At the DFT-PBEsol level, Ge2 Sn1 Te3 [No. 8] shows a cell parameter a of 7.390 Å, a b lattice parameter of 12.81 Å, a cell length c of 4.282 Å, a volumetric mass density of 6.423 g/cm3, an average nearest-neighbour interatomic distance of 2.865 Å and a cell angle beta (conventional cell) of 124.4 degrees.
At the DFT-r2SCAN level, Bi1 Ca1 [No. 194] (biaxial ε_∥ = +0.8%, (0001) plane) shows a cell parameter a of 4.935 Å, a cell length c of 6.693 Å, a volumetric mass density of 5.860 g/cm3, an average nearest-neighbour interatomic distance of 3.304 Å, a smallest first-neighbour distance of calcium of 3.304 Å and a distance from Ca to its farthest first-shell neighbor of 3.304 Å.
At the DFT-r2SCAN level, Li1 Ni2 P2 [No. 139] shows a cell parameter a of 3.739 Å, a cell length c of 9.125 Å, a volumetric mass density of 4.849 g/cm3, an average nearest-neighbour interatomic distance of 2.326 Å, a smallest first-neighbour distance of phosphorus of 2.165 Å and a distance from P to its farthest first-shell neighbor of 2.221 Å. In the lab, it shows a = 3.764, c = 9.202 Å (diffraction).
At the r²SCAN+D3(BJ) level, B1 Se1 [No. 166] (biaxial ε_∥ = -1%, (0001) plane) shows a cell parameter a of 3.219 Å, a cell length c of 21.24 Å, a volumetric mass density of 4.695 g/cm3, an average nearest-neighbour interatomic distance of 1.878 Å, a smallest first-neighbour distance of selenium of 2.076 Å and a distance from Se to its farthest first-shell neighbor of 2.076 Å.
At the DFT-r2SCAN level, Al2 B1 Ga1 P4 [No. 25] shows a cell parameter a of 3.673 Å, a b lattice parameter of 7.405 Å, a cell length c of 5.302 Å, a volumetric mass density of 2.975 g/cm3, an average nearest-neighbour interatomic distance of 2.182 Å and a smallest first-neighbour distance of phosphorus of 2.007 Å.
According to DFT-r2SCAN, NbCu [P2/m] has a cell parameter a of 4.830 Å, a b lattice parameter of 2.721 Å, a cell length c of 6.925 Å, a volumetric mass density of 8.776 g/cm3, an average nearest-neighbour interatomic distance of 2.705 Å and a mean interatomic distance between copper and its 12 nearest neighbouring atoms of 2.751 Å.
According to DFT-r2SCAN, tetragonal SrSi₂ has a cell parameter a of 4.446 Å, a cell length c of 13.82 Å, a volumetric mass density of 3.496 g/cm3, an average nearest-neighbour interatomic distance of 2.611 Å and a shortest Sr–X distance (X any atom) of 3.195 Å. In experiments on SrSi2 (I41/amd), a = 4.438, c = 13.83 Å (α-ThSi2 type, high-pressure high-temperature synthesised form, X-ray diffraction) and the density is 3.51 g/cm³ (α-ThSi2 type, high-pressure high-temperature synthesised form, X-ray diffraction).
At the DFT-r2SCAN level, Ga1 In3 P4 [No. 160] shows a cell parameter a of 4.097 Å, a cell length c of 40.26 Å, a volumetric mass density of 4.581 g/cm3 and an average nearest-neighbour interatomic distance of 2.480 Å.
At the DFT-r2SCAN level, Sc3Pd2Zn3 [P-62m] (remark: doubtful: the k-mesh, or the interpolation on it, may be too coarse) shows a cell parameter a of 6.947 Å and a cell length c of 3.441 Å.
At the DFT-PBEsol level, O1 Ti2 Zr1 [No. 65] shows a cell parameter a of 4.608 Å, a b lattice parameter of 8.336 Å, a cell length c of 3.000 Å, a volumetric mass density of 5.848 g/cm3, an average nearest-neighbour interatomic distance of 2.125 Å and a mean interatomic distance between titanium and its 2 nearest neighbouring atoms of 2.066 Å.
At the DFT-r2SCAN level, ScGaAlN3 [P3m1] (+1.5% biaxial strain in the (0001) plane) shows a cell parameter a of 3.072 Å, a cell length c of 7.309 Å, a volumetric mass density of 5.106 g/cm3, an average nearest-neighbour interatomic distance of 2.127 Å, a smallest first-neighbour distance of aluminum of 2.099 Å and a distance from Al to its farthest first-shell neighbor of 2.104 Å.
At the DFT-r2SCAN level, Nb3WO8 [Pm-3m] (+0.8% uniaxial strain along [111]) shows a cell parameter a of 4.957 Å, a volumetric mass density of 8.052 g/cm3, an average nearest-neighbour interatomic distance of 2.117 Å, a smallest first-neighbour distance of tungsten of 2.102 Å, a distance from W to its farthest first-shell neighbor of 2.109 Å and a mean transverse strain ε_trans of -0.337 %.
At the DFT-r2SCAN level, Li1 Ta2 [No. 11] (at a pressure of 10 GPa) shows a cell parameter a of 2.642 Å, a b lattice parameter of 4.649 Å, a cell length c of 7.814 Å, a volumetric mass density of 12.77 g/cm3, an average nearest-neighbour interatomic distance of 2.642 Å and a smallest first-neighbour distance of lithium of 2.642 Å.
According to DFT-r2SCAN, Nb3Pd2 [I4/mmm] (+1.5% biaxial strain in the (001) plane) has a cell parameter a of 2.836 Å, a cell length c of 20.91 Å, a volumetric mass density of 9.704 g/cm3, an average nearest-neighbour interatomic distance of 2.836 Å, a smallest first-neighbour distance of palladium of 2.836 Å and a distance from Pd to its farthest first-shell neighbor of 2.876 Å. As measured, unstrained Nb0.6Pd0.4 (alloy, α-Mn type, I-43m) has a density of 10.2 g/cm³.
According to DFT-r2SCAN, infinite-layer SrCuO₂ [No. 123] has a cell parameter a of 3.905 Å, a cell length c of 3.450 Å, a volumetric mass density of 5.780 g/cm3, an average nearest-neighbour interatomic distance of 2.116 Å, a smallest first-neighbour distance of copper of 1.953 Å and a distance from Cu to its farthest first-shell neighbor of 1.953 Å. As measured, it has a = 3.926, c = 3.432 Å (powder). As measured, SrCuO2 (Cmcm) has a density of 5.32 g/cm³ (single crystal, X-ray density).
At the DFT-r2SCAN level, Ag1 Co3 Nb1 Ni1 [No. 160] (biaxial ε_∥ = +1.5%, (0001) plane) shows a cell parameter a of 4.771 Å, a cell length c of 11.88 Å, a volumetric mass density of 9.285 g/cm3, an average nearest-neighbour interatomic distance of 2.510 Å, a smallest first-neighbour distance of nickel of 2.403 Å and a distance from Ni to its farthest first-shell neighbor of 2.420 Å.
According to DFT-HSE06, O5 Ta2 [No. 65] (at a pressure of 9 GPa) has a cell parameter a of 3.786 Å, a b lattice parameter of 12.86 Å, a cell length c of 3.813 Å, a volumetric mass density of 7.904 g/cm3, an average nearest-neighbour interatomic distance of 1.909 Å and a smallest first-neighbour distance of tantalum of 1.876 Å. Measurements on O5 Ta2 (rhombic) at ambient pressure find a density of 8.2 g/cm³.
At the DFT-r2SCAN level, Cd2 Hg1 Se2 Te1 [No. 8] shows a cell parameter a of 7.699 Å, a b lattice parameter of 4.450 Å, a cell length c of 10.87 Å, a volumetric mass density of 6.340 g/cm3, an average nearest-neighbour interatomic distance of 2.694 Å and a mean interatomic distance between cadmium and its 4 nearest neighbouring atoms of 2.705 Å.
According to DFT-r2SCAN, Ca2 Sr1 Te3 [No. 71] has a cell parameter a of 4.583 Å, a b lattice parameter of 6.508 Å, a cell length c of 13.77 Å, a volumetric mass density of 4.452 g/cm3, an average nearest-neighbour interatomic distance of 3.203 Å and a mean interatomic distance between tellurium and its 6 nearest neighbouring atoms of 3.247 Å.
According to DFT-r2SCAN, MgGeN2 [I-42d] has a cell parameter a of 4.676 Å, a cell length c of 8.577 Å, a volumetric mass density of 4.425 g/cm3, an average nearest-neighbour interatomic distance of 1.923 Å, a smallest first-neighbour distance of germanium of 1.871 Å and a distance from Ge to its farthest first-shell neighbor of 1.871 Å. Experimentally, MgGeN2 (Pna21) has a density of 4.41 g/cm³ (X-ray density, X-ray powder diffraction).
At the DFT-HSE06 level, Al1 Ga4 P4 Sb1 [No. 44] (biaxial ε_∥ = -2%, (001) plane) shows a cell parameter a of 3.876 Å, a b lattice parameter of 19.43 Å, a cell length c of 5.690 Å, a volumetric mass density of 4.274 g/cm3, an average nearest-neighbour interatomic distance of 2.376 Å and a smallest first-neighbour distance of phosphorus of 2.348 Å.
At the DFT-r2SCAN level, Hf1 O4 Sn1 [No. 119] (biaxial ε_∥ = +0.8%, (110) plane) shows a cell parameter a of 3.956 Å, a cell length c of 10.67 Å, a volumetric mass density of 7.186 g/cm3, an average nearest-neighbour interatomic distance of 2.050 Å, a smallest first-neighbour distance of hafnium of 2.053 Å and a distance from Hf to its farthest first-shell neighbor of 2.139 Å.
At the DFT-r2SCAN level, Cs3Au2Cl [P4/mmm] shows a cell parameter a of 4.208 Å, a cell length c of 12.84 Å, a volumetric mass density of 6.047 g/cm3, an average nearest-neighbour interatomic distance of 3.639 Å and a mean interatomic distance between chlorine and its 8 nearest neighbouring atoms of 3.604 Å.
According to DFT-r2SCAN, Cu2 Mg1 Rh1 [No. 123] has a cell parameter a of 3.698 Å, a cell length c of 3.868 Å, a volumetric mass density of 7.982 g/cm3 and an average nearest-neighbour interatomic distance of 2.615 Å.
At the DFT-r2SCAN level, Pt5 Zn1 [No. 12] shows a cell parameter a of 12.12 Å, a b lattice parameter of 2.773 Å, a cell length c of 5.507 Å, a volumetric mass density of 19.23 g/cm3, an average nearest-neighbour interatomic distance of 2.707 Å and a cell angle beta (conventional cell) of 103.9 degrees.
According to DFT-r2SCAN, Au1 Bi1 O6 Sr2 [No. 12] (biaxial ε_∥ = +0.8%, (010) plane) has a cell parameter a of 11.46 Å, a b lattice parameter of 5.545 Å, a cell length c of 5.196 Å, a volumetric mass density of 7.369 g/cm3, an average nearest-neighbour interatomic distance of 2.099 Å and a smallest first-neighbour distance of bismuth of 2.045 Å.
At the DFT-r2SCAN level, α-SnS [No. 62] (biaxial ε_∥ = +2%, (100) plane) shows a cell parameter a of 11.21 Å, a b lattice parameter of 4.038 Å, a cell length c of 4.638 Å, a volumetric mass density of 4.769 g/cm3, an average nearest-neighbour interatomic distance of 2.633 Å and a smallest first-neighbour distance of sulfur of 2.633 Å. In experiments on SnS (orthorhombic, Pnma), a = 4.329 Å (a, setting, XRD, on the paper's own axes). In experiments on unstrained SnS (orthorhombic, Pnma), the density is 5.08 g/cm³.
According to DFT-r2SCAN, C1 Ge2 Si1 [No. 115] (+1.5% uniaxial strain parallel to [110]) has a cell parameter a of 3.590 Å, a cell length c of 5.129 Å, a volumetric mass density of 4.656 g/cm3, an average nearest-neighbour interatomic distance of 2.155 Å, a smallest first-neighbour distance of carbon of 2.099 Å and a distance from C to its farthest first-shell neighbor of 2.099 Å.
According to DFT-r2SCAN, SrCaYAgSe4 [P2/m] (+0.8% biaxial strain in the (001) plane) has a cell parameter a of 7.265 Å, a b lattice parameter of 4.243 Å, a cell length c of 7.315 Å, a volumetric mass density of 5.005 g/cm3, an average nearest-neighbour interatomic distance of 2.924 Å and a smallest first-neighbour distance of selenium of 2.863 Å.
At the DFT-r2SCAN level, Cu2 Ge1 S1 Te2 [No. 44] (+3% uniaxial strain parallel to [001]) shows a cell parameter a of 4.123 Å, a b lattice parameter of 12.16 Å, a cell length c of 5.734 Å, a volumetric mass density of 5.625 g/cm3, an average nearest-neighbour interatomic distance of 2.393 Å and a smallest first-neighbour distance of copper of 2.269 Å.
According to DFT-r2SCAN, SrPt3Ga2 [P6/mmm] has a cell parameter a of 5.667 Å, a cell length c of 3.962 Å, a volumetric mass density of 12.24 g/cm3 and an average nearest-neighbour interatomic distance of 2.686 Å.
According to DFT-r2SCAN, Co1 Mn1 [No. 221] has a cell parameter a of 2.841 Å, a volumetric mass density of 8.246 g/cm3, an average nearest-neighbour interatomic distance of 2.460 Å and a mean interatomic distance between manganese and its 8 nearest neighbouring atoms of 2.460 Å.